Relaxed structures from a DFT study of interstitial P in PbZrO3 (Pbam)

They can include metastable forms and reference structures, such as a clean host or a free molecule. Learned potentials proposed many of the starting structures, and made any amorphous part.

A periodic cell (O48PPb16Zr16, charge -3), relaxed in r2SCAN with forces of up to 0.16 eV/Å left:
81
Lattice="-5.9157 0 8.2202 5.9157 0 8.2202 0 11.8259 0" pbc="T T T"
O -0.014 11.822 1.72
Zr 1.431 4.465 2.023
Zr -1.445 7.362 2.028
O 0.228 2.79 2.112
O -0.229 9.027 2.11
O -0.012 5.908 2.262
O -1.287 1.395 4.109
Pb 1.327 1.722 4.108
O 1.691 4.143 4.109
Pb -1.787 4.551 4.104
Pb 1.771 7.265 4.117
O -1.707 7.688 4.109
Pb -1.341 10.101 4.109
O 1.275 10.431 4.11
O -2.918 5.894 5.908
O 2.898 5.938 5.916
O -0.006 5.913 5.955
O 0.219 2.794 6.109
O -0.237 9.033 6.108
Zr -1.519 1.449 6.164
O -2.742 3.115 6.191
Zr 1.431 4.46 6.193
Zr -1.445 7.359 6.193
O 2.731 8.715 6.2
Zr 1.505 10.378 6.166
O -3.01 0.028 6.264
O 3.204 3.156 6.306
O -3.218 8.673 6.308
O 2.991 11.803 6.26
O -0.012 11.822 6.5
Pb -4.739 1.48 8.248
Pb 1.177 1.477 8.187
O -1.315 1.82 8.229
O 4.604 1.82 8.21
Pb 4.146 4.132 8.183
O -4.252 4.449 8.206
O 1.661 4.446 8.232
O -1.674 7.373 8.23
O 4.242 7.377 8.209
Pb -4.162 7.701 8.185
O -4.621 10.01 8.21
O 1.294 10.009 8.229
Pb -1.192 10.35 8.169
Pb -1.764 4.131 8.253
Pb 1.758 7.7 8.255
Pb 4.724 10.35 8.267
O -0.012 11.824 9.522
O -2.702 3.165 10.136
O 2.704 8.68 10.13
O 2.899 0.038 10.178
O 3.181 3.122 10.245
O -3.176 8.722 10.24
O -2.929 11.81 10.18
Zr 4.399 1.449 10.273
Zr 1.423 4.504 10.274
O -0.024 5.897 10.273
Zr -1.439 7.326 10.274
Zr -4.41 10.379 10.274
Zr -1.426 1.402 10.385
O 0.238 2.786 10.413
O -0.234 9.024 10.424
Zr 1.409 10.422 10.386
O -3.022 5.941 10.529
O 2.992 5.898 10.527
P -0.012 0 12.33
O -2.089 1.934 12.328
Pb 1.757 1.878 12.321
Pb -1.811 4.266 12.319
O 1.65 4.356 12.328
O -1.671 7.466 12.332
Pb 1.794 7.565 12.337
Pb -1.771 9.941 12.336
O 2.079 9.898 12.331
O 0.232 2.79 14.25
O -0.241 9.028 14.238
Zr -1.428 1.405 14.272
Zr 1.409 10.424 14.273
Zr 1.425 4.499 14.383
O -0.005 5.912 14.388
Zr -1.436 7.321 14.387
O -0.012 -0.001 15.137

A periodic cell (O48PPb16Zr16, charge -1), relaxed in r2SCAN with forces of up to 0.22 eV/Å left:
81
Lattice="-5.9157 0 8.2202 5.9157 0 8.2202 0 11.8259 0" pbc="T T T"
O -0.203 8.995 1.714
O 0.124 2.897 1.787
Zr 1.409 4.487 2.03
Zr -1.436 7.415 2.03
O 0.003 5.963 2.184
Zr 1.474 10.367 2.152
O -0.018 0.029 2.427
Pb 0.957 1.722 4.093
O -1.674 1.754 4.1
O 1.64 4.254 4.099
Pb -1.831 4.457 4.065
Pb 1.766 7.335 4.11
O -1.669 7.819 4.096
O 0.929 9.664 4.067
Pb -1.313 10.377 4.09
P 2.968 0 4.628
O -2.944 5.91 5.711
O -0.031 0.034 5.798
O 2.976 5.899 5.911
O 0.023 5.975 6.023
Zr 1.396 10.307 6.069
Zr -1.556 1.481 6.197
Zr 1.423 4.481 6.166
Zr -1.455 7.388 6.167
Zr -4.359 10.363 6.199
O -2.939 11.815 6.219
O 3.16 3.079 6.336
O 2.727 8.729 6.311
O 0.154 2.86 6.354
O -3.17 8.705 6.438
O -0.259 9.022 6.448
O 2.971 11.821 6.402
O -2.776 3.106 6.46
Pb 4.173 4.384 8.147
O 4.798 1.162 8.18
Pb 1.221 1.479 8.172
O -4.134 4.8 8.207
O 1.776 4.789 8.209
O -1.788 7.051 8.205
O 4.134 7.056 8.21
Pb 1.735 7.455 8.162
Pb 4.693 10.368 8.181
O 1.121 10.666 8.177
O -1.177 1.171 8.269
Pb -4.661 1.493 8.274
Pb -1.737 4.355 8.299
Pb -4.188 7.485 8.301
Pb -1.26 10.357 8.277
O -4.737 10.664 8.266
O 0.205 2.84 9.936
O 3.135 3.103 9.972
O 2.778 8.737 9.974
O -0.12 8.936 10.005
O -2.781 3.075 10.099
O -3.137 8.762 10.112
O 2.959 0.006 10.179
Zr 4.367 1.482 10.217
Zr 1.431 4.432 10.249
Zr -1.417 7.359 10.247
Zr 1.55 10.359 10.217
O -2.962 0.008 10.323
Zr -1.48 1.471 10.373
O -0.017 5.871 10.399
O -2.953 5.912 10.499
O 0.018 11.81 10.642
O 2.955 5.92 10.677
Pb 1.303 1.47 12.306
O -0.935 2.171 12.287
O 1.668 4.022 12.315
Pb -1.765 4.526 12.31
Pb 1.833 7.405 12.312
O -1.639 7.578 12.32
Pb -0.951 10.111 12.314
O 1.677 10.088 12.319
O 0.046 11.816 14.013
O 0.009 5.899 14.243
Zr -1.399 1.537 14.289
Zr 1.457 4.454 14.384
Zr -1.423 7.359 14.391
O -0.169 8.992 14.568
O 0.238 2.84 14.676

A periodic cell (O48PPb16Zr16, charge +1), relaxed in r2SCAN with forces of up to 0.10 eV/Å left:
81
Lattice="-5.9157 0 8.2202 5.9157 0 8.2202 0 11.8259 0" pbc="T T T"
O 0.136 2.865 1.84
O -0.095 8.999 1.814
Zr 1.418 4.477 1.998
Zr -1.387 7.437 2.066
O -0.019 5.916 2.214
Zr 1.549 10.43 2.157
O -0.095 0.009 2.412
Pb -1.752 4.52 4.024
O -1.901 1.711 4.114
Pb 0.874 1.761 4.062
O 1.677 4.17 4.087
O -1.604 7.791 4.13
O 1.137 9.864 4.148
Pb -1.229 10.382 4.083
P 2.953 0.108 4.229
Pb 1.781 7.366 4.176
O -2.905 5.881 5.737
O 3.042 5.83 5.83
O -0.069 11.813 5.775
O 2.896 11.809 5.87
O 0.082 6.005 6.019
Zr -1.517 1.487 6.174
Zr 1.42 4.45 6.171
Zr -1.425 7.383 6.201
Zr 1.352 10.228 6.223
Zr -4.366 10.385 6.2
O 0.07 2.931 6.333
O 2.746 8.699 6.348
O -3.035 0.095 6.359
O 3.077 3.007 6.405
O -3.153 8.715 6.414
O -0.194 8.97 6.531
O -2.865 3.027 6.567
O 4.542 1.145 8.204
O -1.044 1.214 8.192
Pb 1.396 1.477 8.175
Pb -1.755 4.408 8.198
Pb 4.163 4.409 8.164
O -4.16 4.847 8.192
O 1.759 4.786 8.231
O -1.787 7.034 8.236
O 4.165 7.043 8.235
Pb 4.761 10.288 8.191
O 1.276 10.784 8.195
Pb -4.365 1.368 8.275
Pb 1.757 7.443 8.268
Pb -4.188 7.544 8.275
O -4.754 10.647 8.277
Pb -1.306 10.405 8.459
O -3.036 0.178 9.863
O -2.764 3.073 9.958
O 3.186 3.188 9.987
O 2.88 8.835 9.994
O -0.028 8.891 10.034
O -3.014 8.888 10.073
Zr -1.404 1.514 10.156
Zr 4.375 1.517 10.219
O 0.277 2.736 10.217
O 2.723 0.256 10.292
Zr 1.452 4.467 10.289
Zr -1.399 7.355 10.269
Zr 1.569 10.384 10.258
O -0.022 5.853 10.456
O -0.197 11.623 10.5
O -2.937 5.903 10.612
O 2.94 5.976 10.693
O -1.862 1.339 12.305
Pb 1.586 1.521 12.257
O 1.776 3.999 12.323
Pb -1.833 4.552 12.321
O -1.646 7.615 12.337
Pb -0.966 10.095 12.313
O 1.663 10.2 12.342
Pb 1.845 7.444 12.395
O -0.088 11.731 14.146
O 0.055 5.928 14.174
O 0.106 2.892 14.398
Zr 1.461 4.457 14.37
Zr -1.394 7.352 14.41
Zr -1.343 1.546 14.478
O -0.101 8.923 14.669

A periodic cell (O48PPb16Zr16, charge +3), relaxed in r2SCAN with forces of up to 0.13 eV/Å left:
81
Lattice="-5.9157 0 8.2202 5.9157 0 8.2202 0 11.8259 0" pbc="T T T"
O -0.111 8.94 1.903
O 0.214 2.741 1.975
Zr 1.372 4.506 1.996
Zr -1.426 7.345 2.049
O -0.163 11.737 2.318
O -0.091 5.821 2.376
Pb 1.533 1.495 3.907
Pb -1.134 10.235 3.945
O 1.773 3.996 4.021
Pb -1.724 4.463 4.024
O -1.811 1.814 4.142
Pb 1.782 7.342 4.051
O -1.603 7.748 4.117
O 1.304 10.055 4.111
O 2.89 5.992 5.751
O -3.048 5.993 5.866
O -0.171 11.636 5.927
Zr -1.31 1.377 6.025
O -3.162 0.236 6.084
O 2.752 0.18 6.1
Zr 4.381 1.479 6.11
Zr 1.486 4.369 6.076
O -0.03 5.835 6.093
Zr -1.394 7.391 6.121
O 0.167 2.789 6.192
O 3.249 3.26 6.246
Zr 1.551 10.33 6.155
Zr -4.318 10.359 6.156
O -2.992 8.839 6.396
O 2.916 8.847 6.453
O -0.018 8.865 6.533
O -2.692 3.185 6.862
Pb -5.129 1.083 8.222
Pb 1.687 1.305 8.216
O -1.627 1.452 8.217
O 4.074 1.55 8.218
P -2.918 2.41 8.216
Pb 4.194 4.258 8.218
O 1.654 4.579 8.218
O -4.538 4.804 8.217
Pb -0.948 4.807 8.217
O -1.712 7.073 8.218
O 4.272 7.103 8.219
Pb -4.089 7.51 8.216
Pb 1.736 7.497 8.22
Pb 4.691 10.074 8.22
Pb -1.15 10.172 8.219
O -4.621 10.433 8.218
O 1.27 10.72 8.218
O -2.691 3.186 9.57
O -0.019 8.864 9.904
O -2.99 8.841 10.04
O 2.916 8.847 9.984
O 0.166 2.789 10.242
O 3.249 3.26 10.19
O -3.163 0.237 10.348
O 2.752 0.179 10.34
Zr 4.379 1.479 10.327
O -0.031 5.832 10.339
Zr -1.395 7.39 10.317
Zr 1.55 10.331 10.281
Zr -4.318 10.358 10.28
Zr -1.311 1.378 10.41
Zr 1.486 4.368 10.361
O -0.171 11.636 10.508
O -3.049 5.995 10.572
O 2.889 5.994 10.683
O -1.81 1.811 12.294
O -1.601 7.747 12.32
O 1.3 10.054 12.324
O 1.772 3.996 12.414
Pb -1.722 4.465 12.416
Pb 1.784 7.343 12.388
Pb 1.532 1.494 12.532
Pb -1.133 10.234 12.488
O -0.092 5.822 14.063
O -0.163 11.736 14.119
Zr 1.372 4.506 14.44
Zr -1.426 7.347 14.388
O 0.216 2.74 14.46
O -0.109 8.939 14.534

A periodic cell (O48PPb16Zr16, charge +5), relaxed in r2SCAN with forces of up to 0.21 eV/Å left:
81
Lattice="-5.9157 0 8.2202 5.9157 0 8.2202 0 11.8259 0" pbc="T T T"
O 0.399 2.656 1.919
O -0.313 9.187 1.892
Zr 1.468 4.603 2.117
O 0.019 5.952 2.146
Zr -1.435 7.396 2.058
O 0.373 0.379 2.167
O -1.318 1.725 4.117
O 1.587 4.171 4.139
Pb -1.792 4.391 4.126
O -1.569 7.787 4.115
O 1.248 10.095 4.073
Pb 1.861 7.476 4.216
Pb -1.183 10.197 4.215
Pb 1.192 1.578 4.658
O 2.962 5.945 5.806
O -0.017 0.023 5.931
O -2.945 5.91 5.851
O 2.818 0.114 6.048
Zr 4.308 1.474 6.146
Zr -1.433 7.384 6.144
Zr -4.394 10.238 6.135
O -3.124 0.104 6.161
Zr -1.591 1.451 6.186
Zr 1.449 4.52 6.182
O -0.066 5.858 6.19
Zr 1.517 10.335 6.166
O 3.178 3.156 6.326
O 2.77 8.731 6.276
O -0.21 9.049 6.332
O 0.264 2.771 6.363
O -2.757 3.112 6.372
O -3.089 8.749 6.411
Pb -4.729 1.219 7.593
Pb -1.698 4.528 8.068
Pb 4.644 10.342 8.136
O -1.188 1.207 8.226
O 4.685 1.23 8.211
Pb 1.235 1.437 8.21
Pb 4.195 4.397 8.219
O -4.098 4.761 8.248
O 1.86 4.791 8.244
O -1.794 7.029 8.227
O 4.14 7.104 8.225
Pb -4.143 7.386 8.167
Pb 1.726 7.423 8.243
Pb -1.185 10.302 8.228
O -4.772 10.585 8.203
O 1.207 10.619 8.219
P -4.376 1.489 10.134
O 0.137 2.891 10.081
O 3.213 3.123 10.096
O -3.145 8.711 10.082
O 2.705 8.655 10.113
O -0.215 9.02 10.09
O -3.22 2.613 10.165
Zr -4.448 10.198 10.232
O -3.256 0.299 10.257
Zr -1.323 1.476 10.28
Zr 4.317 1.46 10.285
Zr 1.47 4.471 10.283
Zr -1.387 7.347 10.269
Zr 1.562 10.334 10.267
O 0.155 6.023 10.415
O 3.053 11.739 10.364
O -0.055 11.774 10.517
O -2.809 5.756 10.601
O 3.025 5.913 10.686
Pb 1.747 7.334 12.208
O -1.3 1.775 12.324
O 1.661 4.084 12.332
O -1.626 7.731 12.319
O 1.263 10.047 12.322
Pb -1.133 10.175 12.285
Pb 1.187 1.589 12.379
Pb -1.723 4.474 12.506
O 0.039 0.072 14.225
O -0.048 5.853 14.237
Zr 1.456 4.478 14.405
Zr -1.408 7.374 14.415
O 0.256 2.764 14.478
O -0.211 9.036 14.528

A periodic cell (O48PPb16Zr16, charge -2, atomic moments summing to 0.7 μB), relaxed in r2SCAN with forces of up to 0.14 eV/Å left:
81
Lattice="-5.9157 0 8.2202 5.9157 0 8.2202 0 11.8259 0" pbc="T T T"
O -0.193 8.982 1.79
O 0.584 2.388 1.916
Zr -1.445 1.562 2.076
Zr 1.326 4.383 2.082
P -1.442 4.49 2.108
O 0.341 6.321 2.183
O -0.039 11.715 2.481
Pb 1.273 1.442 3.999
Pb 1.707 7.32 3.992
O -1.243 1.823 4.14
O 1.314 4.105 4.134
O -1.674 7.626 4.112
O 1.335 9.958 4.129
Pb -1.2 10.414 4.107
Pb -1.445 4.315 4.769
O 2.999 5.854 5.774
O 0.01 11.805 5.839
O -2.996 5.929 5.942
O 3.093 11.687 5.957
O -2.892 11.759 5.966
O 0.05 5.987 6.093
Zr -1.491 1.414 6.219
Zr 4.377 1.449 6.16
Zr -4.445 4.444 6.184
Zr 1.484 4.455 6.18
Zr -1.436 7.419 6.214
Zr -4.353 10.342 6.212
Zr 1.556 10.347 6.161
O -2.956 2.908 6.294
O 2.927 2.87 6.313
O -3.122 8.743 6.354
O 2.831 8.765 6.437
O -0.183 9.018 6.429
O 0.043 2.942 6.576
Pb 4.376 4.561 7.672
Pb -4.623 1.474 8.118
O 4.747 1.244 8.229
O 1.779 4.732 8.216
O 4.204 7.014 8.197
O -1.766 7.12 8.248
Pb -1.123 10.296 8.237
O -4.634 10.685 8.245
O 1.212 10.672 8.224
O -1.324 1.094 8.251
Pb 1.301 1.66 8.31
O -4.413 4.665 8.26
Pb -4.262 7.298 8.376
Pb 1.697 7.466 8.357
Pb 4.595 10.272 8.393
Pb -1.421 4.38 8.535
O 2.969 8.954 9.824
O 0.057 2.967 9.879
O -0.053 8.907 10.019
O 2.712 2.647 10.088
O -3.156 8.674 10.137
O -2.72 3.159 10.198
Zr -1.515 1.44 10.297
Zr 1.649 4.505 10.291
O -0.228 5.688 10.304
Zr 4.392 7.321 10.299
Zr -1.412 7.403 10.278
Zr -4.401 10.328 10.298
Zr 1.608 10.427 10.3
O 3.126 11.757 10.436
O -2.996 0.026 10.495
O 2.373 6.485 10.458
O 0.064 0.053 10.584
O -2.979 5.861 10.637
Pb -1.587 4.488 12.101
O -1.264 1.812 12.326
O 1.442 4.203 12.31
O -1.537 7.697 12.313
O 1.387 9.995 12.316
Pb 1.234 1.589 12.416
Pb 1.683 7.405 12.543
Pb -1.104 10.383 12.461
O 0.075 0.026 14.008
O 0.037 5.98 14.275
Zr -1.467 7.446 14.363
O 0.127 2.835 14.533
O -0.187 9.048 14.537

A periodic cell (O48PPb16Zr16, atomic moments summing to 0.7 μB), relaxed in r2SCAN with forces of up to 0.27 eV/Å left:
81
Lattice="-5.9157 0 8.2202 5.9157 0 8.2202 0 11.8259 0" pbc="T T T"
O -0.213 9.001 1.701
O 0.181 2.847 1.856
Zr 1.427 4.496 2.024
Zr -1.439 7.409 2.033
Zr 1.472 10.36 2.139
O 0.003 5.954 2.173
O -0.022 0.018 2.434
O -1.515 1.804 4.096
Pb 0.925 1.75 4.059
O 1.621 4.201 4.096
Pb -1.822 4.458 4.06
Pb 1.75 7.345 4.107
O -1.66 7.799 4.095
O 0.932 9.67 4.063
Pb -1.292 10.38 4.079
P 2.961 0.003 4.68
O -2.946 5.91 5.726
O -0.03 0.009 5.793
O 2.971 5.906 5.885
O 0.021 5.966 6.025
Zr 1.365 10.272 6.091
O -2.945 11.819 6.148
Zr -1.549 1.471 6.197
Zr 1.428 4.48 6.161
Zr -1.463 7.38 6.164
Zr -4.368 10.371 6.199
O 0.183 2.832 6.337
O 3.174 3.089 6.328
O 2.72 8.726 6.314
O -2.768 3.097 6.439
O -3.172 8.719 6.422
O 2.969 11.82 6.384
O -0.264 9.011 6.465
O 4.807 1.176 8.19
Pb 1.218 1.509 8.177
Pb 4.172 4.403 8.16
O -4.122 4.793 8.209
O 1.789 4.784 8.204
O -1.795 7.057 8.209
O 4.122 7.059 8.204
Pb 1.739 7.432 8.17
Pb 4.697 10.336 8.182
O 1.11 10.656 8.187
O -1.177 1.164 8.257
Pb -4.636 1.5 8.283
Pb -1.73 4.357 8.274
Pb -4.192 7.486 8.279
Pb -1.281 10.347 8.287
O -4.736 10.668 8.256
O 0.215 2.835 9.922
O 3.149 3.105 9.992
O 2.77 8.74 9.991
O -2.76 3.088 10.091
O -3.153 8.758 10.099
O -0.176 8.988 10.078
O 2.956 0.008 10.246
Zr 4.364 1.477 10.202
Zr -1.431 7.349 10.245
Zr 1.549 10.363 10.203
Zr 1.435 4.435 10.253
O -2.964 0.013 10.362
Zr -1.474 1.48 10.359
O -0.014 5.88 10.39
O -2.958 5.919 10.538
O 2.955 5.922 10.657
O 0.019 11.821 10.652
Pb 1.287 1.459 12.29
O -0.936 2.168 12.284
O 1.658 4.039 12.315
Pb -1.75 4.507 12.311
Pb 1.821 7.391 12.306
O -1.62 7.638 12.318
O 1.515 10.035 12.315
Pb -0.921 10.082 12.284
O 0.046 0.016 14.013
O 0.003 5.899 14.246
Zr -1.366 1.567 14.313
Zr 1.464 4.461 14.381
Zr -1.428 7.359 14.384
O -0.198 9.02 14.55
O 0.241 2.85 14.697

A periodic cell (O48PPb16Zr16, charge +2, atomic moments summing to 0.7 μB), relaxed in r2SCAN with forces of up to 0.13 eV/Å left:
81
Lattice="-5.9157 0 8.2202 5.9157 0 8.2202 0 11.8259 0" pbc="T T T"
O -0.165 3.215 1.811
O -0.181 9.038 1.902
P -1.185 4.44 2.021
O -0.225 5.733 2.131
O 0.211 0.203 2.333
Pb 1.216 1.406 4.138
O -1.228 1.802 4.133
O 1.226 4.127 4.086
O -1.686 7.785 4.124
O 1.363 10.028 4.127
Pb 1.794 7.441 4.226
Pb -1.157 10.263 4.215
Pb -1.448 4.27 4.731
O 0.158 0.117 5.85
O -3.012 5.934 5.841
O 2.951 5.901 5.884
O 3.144 11.651 6.006
Zr 4.386 1.429 6.14
Zr 1.492 4.422 6.1
O 0.008 5.969 6.069
O -2.782 11.641 6.056
Zr -1.507 1.381 6.218
O -2.964 2.897 6.248
Zr -1.433 7.41 6.194
Zr -4.37 10.329 6.167
Zr 1.558 10.367 6.206
O 2.95 2.911 6.309
Zr -4.401 4.405 6.273
O 2.706 8.655 6.343
O -0.249 9.085 6.309
O -3.185 8.688 6.43
O -0.055 3.031 6.516
Pb 4.33 4.526 7.564
Pb -4.771 1.344 8.068
O -1.25 1.097 8.244
O 1.635 4.737 8.216
O -1.723 7.139 8.239
O 4.18 7.118 8.211
Pb 1.739 7.344 8.212
Pb -1.263 10.294 8.243
Pb 4.666 10.338 8.248
O 1.191 10.628 8.227
O -4.709 10.657 8.242
O 4.682 1.143 8.255
O -4.306 4.766 8.271
Pb -4.135 7.423 8.277
Pb 1.236 1.535 8.35
Pb -1.195 4.371 8.373
O 0.002 3.03 9.9
O 2.806 8.799 9.938
O -3.105 8.76 10.028
O 2.759 2.651 10.166
O -2.825 2.991 10.156
O -0.203 9.055 10.165
Zr 4.342 1.329 10.329
Zr -1.486 1.405 10.307
Zr -4.17 4.426 10.307
Zr 1.645 4.408 10.27
Zr -1.415 7.4 10.278
Zr 4.364 7.543 10.28
Zr -4.349 10.361 10.299
Zr 1.521 10.354 10.29
O -0.112 5.803 10.392
O 0.256 0.225 10.493
O 3.167 11.582 10.469
O -2.785 11.695 10.495
O -3.039 6.02 10.605
O 2.761 6.126 10.607
Pb -1.108 4.411 12.229
O -1.158 1.811 12.341
O 1.266 4.133 12.329
O -1.688 7.794 12.337
O 1.316 10.106 12.347
Pb -1.202 10.222 12.325
Pb 1.294 1.478 12.359
Pb 1.75 7.274 12.435
O -0.033 5.919 14.217
O 0.236 0.218 14.257
Zr -1.421 7.444 14.393
O -0.247 9.102 14.537
O -0.006 2.985 14.692

A periodic cell (O48PPb16Zr16, charge +4, atomic moments summing to 0.7 μB), relaxed in r2SCAN with forces of up to 0.16 eV/Å left:
81
Lattice="-5.9157 0 8.2202 5.9157 0 8.2202 0 11.8259 0" pbc="T T T"
O -0.291 9.174 1.901
O 0.354 2.677 1.952
Zr 1.454 4.583 2.109
Zr -1.431 7.41 2.058
O 0.005 5.94 2.167
O 0.361 0.375 2.28
O -1.391 1.749 4.107
O 1.622 4.199 4.146
Pb -1.786 4.419 4.061
O -1.603 7.77 4.124
O 1.28 10.031 4.098
Pb 1.835 7.481 4.245
Pb -1.181 10.251 4.242
Pb 1.33 1.619 4.671
O 0.06 0.055 5.904
O 3.055 5.857 5.864
O 2.925 0.014 6.022
O -2.769 5.732 5.961
Zr -1.537 1.444 6.132
O 0.085 6.029 6.15
Zr -1.438 7.397 6.149
Zr -4.38 10.251 6.143
O -2.893 11.706 6.081
Zr 4.364 1.472 6.179
Zr 1.429 4.531 6.187
Zr 1.53 10.346 6.182
O 3.049 3.033 6.346
O 2.703 8.664 6.285
O -0.276 9.11 6.336
O 0.176 2.843 6.357
O -2.889 2.96 6.42
O -3.195 8.63 6.372
Pb -4.534 1.346 7.455
Pb -1.781 4.566 8
O -1.178 1.167 8.231
O 4.685 1.165 8.219
Pb 1.214 1.502 8.217
Pb 4.172 4.404 8.191
O -4.138 4.749 8.245
O 1.825 4.787 8.245
O -1.793 7.063 8.233
O 4.145 7.115 8.236
Pb -4.177 7.392 8.19
Pb 1.706 7.411 8.246
Pb -1.209 10.326 8.231
Pb 4.679 10.39 8.151
O -4.749 10.562 8.205
O 1.193 10.639 8.225
P -4.418 1.473 10.034
O 0.146 2.868 10.098
O 3.199 3.121 10.068
O -3.151 8.705 10.098
O 2.699 8.653 10.142
O -0.199 9.004 10.075
O -3.24 2.613 10.209
O -3.245 0.272 10.291
Zr -1.37 1.474 10.285
Zr 4.318 1.466 10.282
Zr 1.452 4.487 10.284
Zr -1.402 7.364 10.282
Zr -4.43 10.214 10.258
Zr 1.541 10.335 10.267
O 0.146 6.03 10.429
O 3.008 11.769 10.389
O -2.796 5.722 10.566
O -0.04 11.798 10.582
O 3.033 5.896 10.659
Pb 1.739 7.421 12.178
Pb 1.168 1.541 12.296
O -1.323 1.793 12.32
O 1.681 4.101 12.329
O -1.642 7.705 12.333
O 1.278 9.984 12.319
Pb -1.142 10.244 12.372
Pb -1.753 4.472 12.468
O 0.043 0.038 14.085
O 0.081 5.997 14.258
Zr 1.423 4.486 14.367
Zr -1.406 7.387 14.419
O 0.075 2.932 14.511
O -0.264 9.084 14.52

A periodic cell (O48PPb16Zr16, charge +5), relaxed in r2SCAN with forces of up to 0.12 eV/Å left:
81
Lattice="-5.9157 0 8.2202 5.9157 0 8.2202 0 11.8259 0" pbc="T T T"
O 0.064 8.85 1.773
O 0.271 2.734 1.941
O -0.088 5.839 2.041
Zr 1.456 10.474 2.042
Zr 1.441 4.466 2.054
Zr -1.446 7.444 2.086
O -0.025 11.737 2.403
Pb -1.825 4.288 3.879
Pb 1.197 1.628 4.041
O -1.305 1.696 4.075
O 1.689 4.036 4.078
O -1.511 7.896 4.123
O 1.625 9.979 4.064
Pb -1.502 10.613 4.119
Pb 1.675 7.418 4.195
O -2.913 5.785 5.734
O 3.034 5.848 5.824
O 0.168 5.978 5.926
Zr -1.448 7.023 5.868
O -0.002 11.684 6.023
O 3.203 11.704 5.995
Zr -1.524 1.54 6.103
Zr 1.5 4.429 6.111
Zr 4.379 7.436 6.129
Zr 1.685 10.502 6.083
O -2.83 11.736 6.084
O 0.214 2.809 6.223
O -2.848 3.04 6.326
O 2.568 8.616 6.324
O 3.125 3.034 6.398
O -3.35 8.651 6.812
O -0.968 8.802 7.16
P -2.299 8.473 7.905
O 4.79 1.117 8.197
Pb -4.606 1.571 8.199
O -1.206 1.591 8.211
Pb 1.311 1.88 8.199
Pb -1.78 4.202 8.153
O 1.668 4.484 8.207
Pb 4.142 4.478 8.184
O -4.203 4.668 8.191
Pb -4.965 7.035 8.233
O -2.051 6.972 8.191
O 4.29 7.217 8.197
O 1.367 10.32 8.193
Pb 4.689 10.33 8.245
O -4.802 10.817 8.195
Pb 1.629 7.735 8.299
Pb -0.962 11.031 8.268
O -2.648 9.067 9.271
O 3.2 3.108 10.087
O -2.71 3.215 10.089
O 2.85 8.746 10.108
Zr 4.432 1.467 10.188
O 0.268 2.799 10.158
O -2.962 0.089 10.323
Zr -1.538 1.561 10.332
Zr 1.417 4.508 10.268
O 0.063 8.746 10.32
Zr 1.549 10.41 10.299
Zr -1.42 7.303 10.408
O -0.101 5.846 10.505
O 0.007 11.802 10.488
O 3.045 11.79 10.467
O 2.941 5.946 10.562
O -3.081 6.049 10.652
Pb 1.552 7.578 12.065
Pb 1.241 1.581 12.189
O -1.319 1.863 12.325
O 1.647 4.053 12.294
Pb -1.767 4.417 12.299
O -1.788 7.853 12.292
O 1.663 9.989 12.367
Pb -1.29 10.441 12.378
O 0.089 0.082 13.912
Zr 1.391 4.449 14.314
O 0.036 6.031 14.334
Zr -1.444 1.536 14.385
Zr 1.424 10.499 14.383
O -0.29 9.125 14.455
O 0.153 2.87 14.596

A periodic cell (O48PPb16Zr16, charge +4, atomic moments summing to 0.8 μB), relaxed in r2SCAN with forces of up to 0.15 eV/Å left:
81
Lattice="-5.9157 0 8.2202 5.9157 0 8.2202 0 11.8259 0" pbc="T T T"
O -0.102 8.948 1.892
O 0.215 2.741 1.966
Zr 1.35 4.516 2.007
Zr -1.43 7.358 2.044
Zr -1.534 1.493 2.134
O -0.129 11.773 2.219
O -0.107 5.824 2.389
Pb 1.541 1.494 3.894
Pb -1.122 10.223 3.913
O 1.768 3.98 4.03
Pb -1.731 4.496 4.04
O -1.806 1.835 4.149
Pb 1.782 7.345 4.076
O -1.614 7.772 4.119
O 1.304 10.079 4.097
O 2.896 5.975 5.746
O -3.05 5.983 5.858
O -0.159 11.629 5.91
Zr -1.303 1.355 6.012
O -3.144 0.232 6.07
O 2.771 0.177 6.111
Zr 1.476 4.36 6.086
O -0.045 5.829 6.088
Zr -1.398 7.397 6.122
O 0.142 2.787 6.24
Zr 1.553 10.331 6.155
Zr -4.302 10.362 6.159
O 3.213 3.218 6.327
O -2.987 8.848 6.438
O 2.912 8.839 6.435
O -0.015 8.863 6.53
O -2.772 3.129 6.87
Pb -5.127 1.099 8.221
Pb 1.748 1.296 8.217
O -1.669 1.413 8.218
O 4.311 1.443 8.218
P -2.895 2.391 8.218
Pb 4.208 4.299 8.218
O 1.61 4.641 8.217
O -4.551 4.79 8.218
Pb -0.942 4.811 8.217
O -1.704 7.061 8.218
O 4.266 7.089 8.219
Pb -4.086 7.473 8.219
Pb 1.718 7.487 8.22
Pb 4.673 10.09 8.22
Pb -1.16 10.16 8.219
O -4.665 10.575 8.217
O 1.27 10.739 8.218
O -2.771 3.13 9.566
O -0.014 8.861 9.906
O 2.912 8.839 10.001
O -2.984 8.851 9.997
O 3.212 3.217 10.107
O 0.143 2.786 10.193
O 2.769 0.177 10.326
O -0.047 5.825 10.344
Zr -1.398 7.396 10.315
Zr 1.553 10.331 10.281
Zr -4.301 10.363 10.277
O -3.145 0.234 10.364
Zr -1.303 1.355 10.424
Zr 1.476 4.359 10.351
O -0.16 11.629 10.526
O -3.054 5.988 10.577
O 2.895 5.976 10.689
O -1.804 1.833 12.287
O -1.61 7.77 12.318
O 1.303 10.075 12.338
O 1.766 3.98 12.405
Pb -1.731 4.497 12.399
Pb 1.783 7.347 12.365
Pb 1.54 1.492 12.545
Pb -1.123 10.222 12.522
O -0.106 5.824 14.048
O -0.128 11.771 14.214
Zr -1.531 1.493 14.303
Zr 1.351 4.515 14.43
Zr -1.43 7.358 14.393
O 0.217 2.74 14.468
O -0.103 8.948 14.545
